Calculated properties

Formula & Symmetry & Case & Functional & Remark & Result & experiment \\
\hline
TiMo & #221 & - & r2SCAN & - & ρ 7.595 g/cm3; average nearest-neighbor distance 2.733 Å; average distance d_avg from Mo to the 8 nearest atoms 2.733 Å; average distance d_avg from Ti to the 8 nearest atoms 2.733 Å & - \\
Mg₂HfIn & #123 & Ga on the In site, site fraction 1/8 & r2SCAN & - & energy of substitution -0.11 eV & - \\
In₂AlN₂As & #44 & (100) facet, slab thickness = 5.5 Å & PBEsol & - & ionization potential (IP) 5.19 eV & - \\
Ag2Zn3Al2 & C2/m & - & r²SCAN+D4+SOC & - & density of states N(E) averaged over approximately E_F ± 0.4 eV 0.306 states/eV per atom & - \\
Ca2Ni4InSi3 & P-4m2 & neutral Ca vacancy, 30-atom cell & r2SCAN & - & average outward breathing displacement of the defect's nearest neighbours -0.027 Å; maximum change in position of a host atom 0.091 Å & - \\
Mg₇Sn & #139 & (100) facet, slab thickness = 11.2 Å & optB88-vdW & doubtful: it includes the strain energy of another functional's geometry & γ_surf 0.80 J m-2 & - \\
RhZn₇ & #225 & neutral Rh-on-Zn antisite (next to 12 Zn), 32 atoms/cell & PBEsol & - & density of states N(E) averaged over approximately E_F ± 0.4 eV 0.366 states/eV per atom & - \\
CdZn₃Se₂Te₂ & #38 & Al on the Zn site (site 1 of 2), with 16.7% aluminum & HSE06 & - & calculated max. energy gap near E_F 1.114 eV; calculated HOMO-LUMO gap 0.000 eV & - \\
manganese distannide & #140 & - & PBEsol & doubtful & M_tot per cell 16.33 μ_B & - \\
Ga₅As₃Sb₂ & #119 & neutral Ga-on-As antisite (site 1 of 2), 30 atoms/cell & LDA & - & calculated HOMO-LUMO gap 0.000 eV & - \\
ZnPSeS₂ & - & neutral Se-on-S antisite in a sheet, 30 atoms/cell & LDA & - & conduction band minimum below the vacuum level 4.25 eV & - \\
Ca₂MgNi₂ & #71 & (100) facet, slab thickness = 8.3 Å & r2SCAN & - & average nearest-neighbor distance 2.579 Å; slab thickness d between the centres of the outermost atoms 6.377 Å; minimum distance between any two atoms 2.274 Å & - \\
tetragonal iron hemiboride & - & - & HSE06 & - & density of states N(E) averaged over approximately E_F ± 0.4 eV 0.301 states/eV per atom; spin polarization near E_F -19.05 %; largest local spin magnetic moment μ_spin 2.817 μ_B & ordered moment 1.9 μB (tetragonal CuAl2-type, for Fe) \\
SrO₃ & #41 & (100) facet, slab thickness = 14.7 Å & HSE12 & - & ionization potential (IP) 5.52 eV & - \\
NaAlSnPbO₆ & #146 & - & SevenNet-0 (machine-learned potential) & - & elastic constant C44 54.44 GPa; highest Gamma-point phonon wavenumber of the calculated cell 610.2 cm⁻¹; alloy formation enthalpy from the R3 parent compounds NaAlPb₂O₆ and NaAlSn₂O₆ 6.114 meV per atom; polycrystalline Poisson's ratio ν (Hill average) 0.284; longitudinal sound speed in the polycrystalline material 5.378 km/s; aggregate shear-wave velocity V_S 2.952 km/s & - \\
Nb₄AlSiC₂ & #187 & - & MACE-MPA-0 (machine-learned potential) & - & Hill-averaged shear modulus G_H 88.70 GPa; VRH-averaged elastic modulus E 227.4 GPa; elastic constant C11 274.9 GPa; elastic constant C12 120.1 GPa; elastic constant C13 127.6 GPa; elastic constant C33 263.0 GPa & - \\